Calculated properties

## HgZnSSe in Pmm2
MACE-MPA-0 (machine-learned potential) results
shear modulus (VRH average): 18.09 GPa
Young's modulus E in the Hill approximation: 48.61 GPa
Poisson's ratio (Voigt–Reuss–Hill average): 0.343
polycrystalline longitudinal sound velocity: 3.494 km/s
transverse acoustic velocity v_T in polycrystalline form: 1.707 km/s
Θ_D (elastic): 194.7 K

## InGa3P4 in R3m, +1.6% biaxial strain in the (11-20) plane
PBE results
average electron effective mass: 0.09 mₑ

## intermetallic HfZn₂Ga in P4/mmm
LDA results
calculated E_gap: 0.0 eV

## GeHf3O8 in Pmmm
PBE results
cell length a: 3.158 Å
lattice constant b: 6.731 Å
lattice constant c: 6.804 Å
ρ_calc: 8.451 g/cc
mean NN distance: 2.031 Å

## AgAlO2 in P63/mmc, +0.5% biaxial strain in the (0001) plane
PBEsol results
average electron effective mass: 0.50 mₑ

## MgSiN2 in P3m1
RPBE results
wavenumber of the lowest-lying optical phonon at the Brillouin zone centre (negative if imaginary): 208.4 1/cm
average ε_∞: 4.782
directionally averaged long-wavelength refractive index: 2.187

## CoNi3 in P63/mmc
SCAN results
remark: doubtful: it includes the strain energy of another functional's geometry
heat of formation: 0.0 eV atom⁻¹

## Li₂HgSiTe₄ in I4̄2m
MACE-MPA-0+D3(BJ) (machine-learned potential) results
volume per atom: 30 Å^3/atom

## ZrTi3Si4 in Pm
PBEsol results
heat of formation: -0.9 eV atom⁻¹

## Na₇LiB₄O₁₀ in P1, (001) biaxial strain, ε = +1%
PBE results
average electron effective mass: 0.54 mₑ

## intermetallic AgAl in R3̄m, relaxed from R3̄m
LAK results
remark: doubtful: it includes the strain energy of another functional's geometry
heat of formation: 0.1 eV atom⁻¹

## hafnium chromium nitride Hf₂CrN₃ in C2/m, chemically ordered, C2/m
PBEsol results
net magnetic moment μ: 0.2 μB/atom

## KBa6Sc in P-6m2
PBE results
heat of formation: 0.2 eV atom⁻¹

## Mg₆SeTe₅ in P3m1
PBEsol results
remark: doubtful
volume per atom: 32 Å^3/atom

## MoSe₃ (molybdenum triselenide) in Pm3̄m
PBEsol results
ρ_calc: 4.744 g/cc
mean NN distance: 2.442 Å
cell length a: 4.884 Å
mean bond length between the Se site and its 2 nearest neighbours: 2.442 Å

## CsInO2 in P63/mmc
PBEsol results
cell length a: 3.416 Å
lattice constant c: 13.22 Å
ρ_calc: 6.950 g/cc
mean NN distance: 2.433 Å

## cubic perovskite caesium cadmium fluoride in Pm3̄m, +3.6% shear deformation between [001] and [110]
HSE06@PBE results
calculated min. direct gap: 6.274 eV

## hafnium tin selenide HfSnSe₄ in R3̄m, at 6 gigapascals
rev-vdW-DF2 results
volume per atom: 22 Å^3/atom

## Mn3Ni2AgP3 in Amm2, +0.8% biaxial strain in the (001) plane
PBEsol results
net magnetic moment μ: 0.7 μB/atom

## GaP (gallium monophosphide) in F4̄3m, with the lattice vectors of GaAs
PBE results
remark: without LO-TO splitting
ω_max(Γ): 292 1/cm
measured: unstrained GaP (zinc blende, F-43m): highest zone-centre phonon = 367 cm⁻¹ (Raman spectroscopy)

## PbNb₂O₆ (lead niobate) in R3, (0001) biaxial strain, ε = +1%
HSE06@PBE results
calculated min. direct gap: 4.553 eV

## Cd₂SeTe in P6̄m2, at 3 gigapascals
PBE results
cell length a: 4.117 Å
lattice constant c: 6.828 Å
ρ_calc: 7.149 g/cc
mean NN distance: 2.901 Å
shortest Te–neighbor distance in the first coordination shell: 2.980 Å
longest Te–X distance (X = first-shell neighbor): 2.980 Å

## lithium magnesium manganese oxide Li₂MgMn₃O₈ in R3̄m, -1.2% strain applied along the [0001] axis
PBEsol results
volume per atom: 10 Å^3/atom

## strontium cadmium antimonide SrCd₂Sb₂ in P3̄m1
SevenNet-0 (machine-learned potential) results
wavenumber of the lowest-lying optical phonon at the Brillouin zone centre (negative if imaginary): 34.78 1/cm

## BaSrTi₂O₆ (BST 50/50) in Amm2
PBEsol results
average ε_∞: 6.215
directionally averaged long-wavelength refractive index: 2.493
measured: Ba0.5Sr0.5TiO3 (alloy, Pm-3m): electronic permittivity = 5.48 (298 K, square of refractive index, film deposited at 50% OMR, refractive index squared), refractive index = 2.45 (film, at 470 nm, 298 K)

## GaAl5PAs5 in P3m1, -0.75% biaxial strain in the (0001) plane
PBE results
volume per atom: 18 Å^3/atom

## hafnium cobalt nickel silicide HfCoNiSi₂ in F222, chemically ordered, F222
PBEsol results
remark: doubtful: it includes the strain energy of another functional's geometry
heat of formation: -0.8 eV atom⁻¹

## magnesium hafnium zirconium oxide Mg₂HfZrO₆ in P4/mmm
PBE results
average electron effective mass: 0.23 mₑ

## Cs₂InBiBrCl₅ in I4mm, -0.75% strain applied along the [001] axis
PET-OMat-S (machine-learned potential) results
volume per atom: 39 Å^3/atom

## InGaAsBi in Pmm2
PBE results
shear modulus (VRH average): 19.08 GPa
Young's modulus E in the Hill approximation: 49.51 GPa

## KNaH₂S₂ in Pm, (001) biaxial strain, ε = -0.5%
PBE results
static ε_r: 13

## C15 SrIr₂
PBEsol results
D(E) averaged from about 0.2 eV below to about 0.2 eV above E_F: 1.077 states/eV per atom